First-principles data

compound & symmetry & case & theory & remark & result & measured \\
\hline
Zr$_3$Si$_5$C$_8$ & P3m1 & - & PBEsol & - & calculated direct band gap 0.789 eV & - \\
Cu2CdTiSe4 & I-42m & - & SevenNet-l3i5 (machine-learned potential) & without LO-TO splitting & top zone-centre optical mode 305 1/cm & - \\
AgGeAs & P4$_2$/mmc & - & PET-OMAD-S (machine-learned potential) & - & enthalpy of formation 0.36 eV per atom & - \\
Ta$_3$Nb$_2$VN$_6$ & P3 & - & optB86b-vdW & - & electronic DOS in a window of about ±0.4 eV centered on the Fermi energy 0.156 states/eV per atom & - \\
ordered AlIn$_{0.5}$Ga$_{0.5}$O$_3$ & R3 & - & MACE-MPA-0 (machine-learned potential) & - & enthalpy of formation -2.46 eV per atom & - \\
antifluorite K$_2$Se & - & +1.5% (001) biaxial strain & PBEsol & - & softest optical mode frequency at q = 0 (negative if unstable) 115.2 1/cm; mean electronic dielectric constant ε$_∞$ 3.359; long-wavelength refractive index n$_∞$ averaged over polarisation directions 1.833; optical birefringence (extraordinary minus ordinary) 0.000 & - \\
B1 PbSe & - & - & PBE & - & mean atomic volume 30.0 Å^3/atom & volume 28.45 Å³/atom (120 K, diffraction) \\
HfAg & P4/nmm & - & PBEsol & - & softest optical mode frequency at q = 0 (negative if unstable) 120.7 1/cm & - \\
LuScTa$_2$O$_8$ & P2 & uniaxial strain ε = -1% along [001] & PBEsol & - & ΔE vs. the undeformed cell 0.801 meV per atom; σ (uniaxial, tension positive) -2.119 GPa & - \\
ordered CuMnP$_{0.25}$As$_{0.75}$ & Amm2 & +1% (001) biaxial strain & PBEsol & not the ground state & crystallographic density D$_x$ 7.659 g/cm^3; mean nearest-neighbour distance 2.373 Å & - \\
Ba$_2$ZrPbO$_6$ & Fm$\bar{3}$m & - & revTPSS & - & enthalpy of formation -2.56 eV per atom & - \\
monoclinic NaOH & - & +2.25% (010) biaxial strain & PBE & - & calculated direct band gap 2.937 eV & - \\
ordered Si$_{0.5}$Ge$_{0.5}$ & P6$_3$/mmc & - & PBEsol & - & crystallographic density D$_x$ 4.758 g/cm^3; mean nearest-neighbour distance 2.601 Å; lattice parameter a 3.722 Å; unit-cell parameter c 5.860 Å; shortest Si nearest-neighbor distance 2.601 Å & - \\
ordered In$_{0.5}$Ga$_{0.5}$N & P$\bar{4}$m2 & - & r²SCAN & - & calculated E$_{gap}$ 0.68 eV & In0.5Ga0.5N (alloy, wurtzite, P63mc): band gap 1.75 eV (film, 295 K, optical absorption) \\
RhCu & P6$_3$/mmc & - & PBEsol & - & electronic DOS in a window of about ±0.2 eV centered on the Fermi energy 1.491 states/eV per atom; Fermi velocity averaged over the Fermi surface 2.737 10⁵ m/s & - \\
TiNbN2 & P4/mmm & -0.5% uniaxial strain along [110] & PBE & - & mean ε$_{trans}$ 0.076 % & - \\
M'-type YTaO$_4$ & - & +1.6% (001) biaxial strain & MACE-MPA-0 (machine-learned potential) & - & mean atomic volume 13.0 Å^3/atom & unstrained YTaO4 (P2/c): volume 12.22 Å³/atom (diffraction) \\
ordered ZrGe$_{0.5}$Si$_{0.5}$O$_4$ & Cmmm & - & PBEsol & - & crystallographic density D$_x$ 5.316 g/cm^3; mean nearest-neighbour distance 1.876 Å; lattice parameter a 6.453 Å; unit-cell edge length b 6.605 Å; unit-cell parameter c 6.026 Å; avg. NN distance at the Zr site (6 neighbors) 2.074 Å & - \\
IrSn$_2$ & Fm$\bar{3}$m & - & PBEsol & - & incompressibility 129 GPa & - \\
Ba$_2$CoSi$_2$O$_7$ & P$\bar{4}$2$_1$m & applied [110]–[001] shear of +1.5% & rigid-ion Morse (force field) & - & ΔE vs. the undeformed cell 0.419 meV per atom; shear stress component 0.570 GPa & - \\
ordered Sn$_{0.3}$Ge$_{0.4}$Si$_{0.3}$ & Cm & +2% (11$\bar{2}$0) biaxial strain & PBEsol & - & ΔE vs. the undeformed cell 7.418 meV per atom; avg. in-plane stress (+ = tension) 2.289 GPa & - \\
1T-SnSe$_2$ & P$\bar{3}$m1 & uniaxial [0001] strain of -2.25%, laterally clamped & PBE+D3(BJ) & - & calculated direct band gap 0.667 eV & unstrained SnSe2 (CdI2 type (C6), P-3m1): smallest direct gap 1.62 eV (direct transition, optical absorption) \\
HfC & Fm-3m & on the lattice of NbC & PBEsol & - & electronic DOS in a window of about ±0.2 eV centered on the Fermi energy 0.137 states/eV per atom & - \\
MoGeSi & I4mm & +0.75% (001) biaxial strain & LDA & - & calculated E$_{gap}$ 0.00 eV & - \\